Computed values

compound  space group  experiment  method  volume [Å^3/atom]
cubic Ag2O  Pn-3m  volume = 17.50 Å³/atom (diffraction)  PET-OMAD-S (machine-learned potential)  17.4